HSE06 run on Tl4Nb2S11 (space group P-1), on the r2SCAN+rVV10 structure finished: calculated band gap = 1.8 eV
r2SCAN0 run on CsYCdSe3 (space group Cmcm) finished: calculated band gap = 4.1 eV; vs experiment: optical gap = 2.54 eV (for light along the 11.1 Å axis, at an unstated temperature, by optical absorption, on a single crystal)
mBJ run on LiZnN (space group F-43m), using the r²SCAN-relaxed structure finished: calculated band gap = 1.8 eV; vs experiment: band gap = 1.98 eV (photoacoustic spectroscopy)
B3LYP run on Bi4O3(BO3)2 (space group P2_1/c) finished: calculated band gap = 4.4 eV; vs experiment: band gap = 3.02 eV
PBE0 run on Cs3Cu2I5 (space group Pnma), based on the r²SCAN-rVV10 crystal structure finished: calculated band gap = 4.6 eV; vs experiment: optical gap = 4.25 eV (as the lowest-energy peak, at 10 K, by photoluminescence excitation spectroscopy, on a single crystal)
HSEsol run on PbCl2-type ThS2 (space group Pnma) finished: calculated band gap = 1.5 eV
G0W0@r2SCAN run on inverse spinel NiFe2O4 (space group Imma), lattice parameters and atomic positions from r2SCAN+U finished: calculated band gap = 1.9 eV
r2SCAN+rVV10 run on Mg7Si4O14(OH)2 (space group C2) finished: calculated band gap = 5.4 eV